Computed values

Formula & Symmetry & Case & Functional & Volume [Å³/atom] & measured \\
\hline
Pb4S2SeTe & Pmmm & - & r²SCAN & 29.6 & - \\
aluminum thiophosphate & I-4 & - & optB88-vdW & 22.2 & AlPS4 (P222): volume 23.99 Å³/atom (diffraction) \\
zinc-blende cadmium sulfide & - & -1% (001) biaxial strain & GGA-PBE & 25.9 & unstrained CdS (F-43m): volume 24.81 Å³/atom (diffraction) \\
beryllium selenide & P63/mmc & - & GFN1-xTB (tight binding) & 15.1 & - \\